Computed values

Q: What does r2SCAN+rVV10 give for CsTlY2Te4 (space group P2/m)?
A: The elastic bulk modulus is 33 GPa, the modulus of elasticity in shear is 18 GPa and the Young's modulus E is 45 GPa.

Q: What does r2SCAN+D4 give for příbramite (CuSbSe2) (space group Pnma, #62)?
A: The mean atomic volume is 24 Å³/atom.

Q: What does r²SCAN give for Ba2(CO3)(TeO3) (space group Pm)?
A: The volumetric mass density is 4.97 g cm⁻³ and the crystal binding energy relative to isolated atoms is 5.35 eV atom⁻¹.

Q: What does r²SCAN give for tetragonal TaCo2B4 (space group P42/nmc, #137)?
A: The volumetric mass density is 9.70 g cm⁻³, the crystal binding energy relative to isolated atoms is 6.48 eV atom⁻¹ and the total density of states (TDOS) at E_F is 0.318 per eV per atom.

Q: What does r²SCAN give for hexagonal TaCoIr (space group P63/mmc, #194)?
A: The calculated energy gap is 0.0 eV.

Task: estimate the r2SCAN+rVV10 result for triclinic BaBeSi2Te6 (space group P1, #1).
Answer: mean atomic volume 31 Å³/atom

Q: What does r²SCAN give for ZrTaN3 (space group P63mc)?
A: The mean atomic volume is 13 Å³/atom.

Task: estimate the HSE06 result for monoclinic Ca2ZrBr6 (space group P21/m, #11).
Answer: calculated E_g (direct) 0.40 eV

Task: estimate the r2SCAN+rVV10 result for orthorhombic TiCoAs (space group Pnma, #62).
Answer: magnetization M 0.0 μB/atom

Q: What does r²SCAN give for monoclinic Mn3Al4Si3N10 (space group C2, #5)?
A: The calculated E_g (direct) is 2.14 eV.

Task: estimate the r2SCAN+rVV10 result for Be4MnN4Cl (space group I-4).
Answer: magnetization M 0.2 μB/atom

Q: What does an independent-particle absorption spectrum (r2SCAN, shifted to HSE06's gap) give for hexagonal KZnP (space group P63/mmc, #194) (gap: HSE06, wavelength: 589, thickness: 500)?
A: The calculated blueshift of the optical absorption onset from the electronic band gap is 0.04 eV, the index of refraction at 589 nm is 3.03 and the birefringence value (Δn) at λ = 589 nm is 1.041.

Q: What does r²SCAN give for rhombohedral EuHfZr2N4 (space group R-3m, #166)?
A: The modulus of elasticity in shear is 149 GPa and the Young's modulus E is 362 GPa.

Q: What does r2SCAN+rVV10 give for PdS2Br6 (space group P-1)?
A: The formation energy is -0.2 eV atom⁻¹.

Task: estimate the r²SCAN result for LiCaFeF6 (space group P42/m) (remark: the magnetic order is undecided).
Answer: max. atomic moment 4.02 μB, saturation magnetic polarisation J_s 0.49 T and lowest energy among non-FM spin configurations, referenced to FM 0.0 meV per magnetic atom

Q: What does r²SCAN give for orthorhombic LiPrAl2 (space group Cmcm, #63) (remark: 4f moments left out; the magnetic order is undecided)?
A: The magnetization M is 0.0 μB/atom.

Task: estimate the PBEsol result for tetragonal NdCu2Ge2 (space group I4/mmm, #139).
Answer: line resistivity at 8 nm linewidth and 300 K (square cross-section) 28.8 uOhm cm

Task: estimate the r²SCAN result for triclinic Mg3Fe9Cr4O24 (space group P1, #1) (remark: the magnetic order is undecided).
Answer: max. atomic moment 3.82 μB, saturation magnetic polarisation J_s 0.33 T and lowest energy among non-FM spin configurations, referenced to FM -168 meV per magnetic atom

Task: estimate the HSE06 result for KIF (space group I4/mmm).
Answer: calculated E_g (direct) 2.28 eV

Task: estimate the PBE result for tetragonal Pt2NiAl (space group P4/mmm, #123).
Answer: formation energy -0.7 eV atom⁻¹

Q: What does r2SCAN+U give for hexagonal RbVF3 (space group P63mc, #186)?
A: The max. atomic moment is 2.21 μB, the saturation magnetic polarisation J_s is 0.00 T and the lowest energy among non-FM spin configurations, referenced to FM is -115 meV per magnetic atom.

Task: estimate the HSE06 result for hexagonal Li5Si (space group P6/mmm, #191).
Answer: magnetization M 0.0 μB/atom

Task: estimate the r2SCAN+rVV10 result for monoclinic NaMnF4 (space group P21/c, #14).
Answer: mean atomic volume 12 Å³/atom
Experimentally, NaMnF4 (P21/c) has a volume of 12.78 Å³/atom (diffraction).

Q: What does r2SCAN+U give for rhombohedral IrVCl6 (space group R-3, #148)?
A: The magnetization M is 0.0 μB/atom.

Task: estimate the r2SCAN+U result for cubic MoO3 (space group Pm-3m, #221).
Answer: formation energy -1.8 eV atom⁻¹
As measured, MoO3 (molybdite, Pnma) has a formation enthalpy of -745.2 kJ/mol (298 K).

Q: What does r²SCAN give for monoclinic La4YS4Cl (space group C2/m, #12)?
A: The volumetric mass density is 5.48 g cm⁻³, the energy relative to competing phases is 34 meV atom⁻¹, the crystal binding energy relative to isolated atoms is 5.57 eV atom⁻¹ and the total density of states (TDOS) at E_F is 0.58 per eV per atom.

Q: What does HSE06 give for orthorhombic BaZnF4 (space group Cmc21, #36)?
A: The calculated energy gap is 7.1 eV.

Task: estimate the r2SCAN+U result for orthorhombic KFe2F6 (space group Imma, #74).
Answer: max. atomic moment 4.06 μB, saturation magnetic polarisation J_s 0.00 T and lowest energy among non-FM spin configurations, referenced to FM -40 meV per magnetic atom

Q: What does r2SCAN+U give for Fe2V3O8 (space group Cmc21)?
A: The formation energy is -2.2 eV atom⁻¹.

Task: estimate the r²SCAN result for rhombohedral NaCd4Sb3 (space group R-3m, #166).
Answer: volumetric mass density 5.98 g cm⁻³, energy relative to competing phases -3 meV atom⁻¹, crystal binding energy relative to isolated atoms 1.85 eV atom⁻¹ and total density of states (TDOS) at E_F 0.04 per eV per atom

Task: estimate the r2SCAN+U result for K6Mn2Mo5O20 (space group P1).
Answer: mean atomic volume 18 Å³/atom

Task: estimate the r2SCAN+D4 result for monoclinic GaI3 (space group P21/c, #14).
Answer: mean atomic volume 42 Å³/atom
Experiment gives GaI3 (P21/c) a volume of 41.08 Å³/atom (diffraction).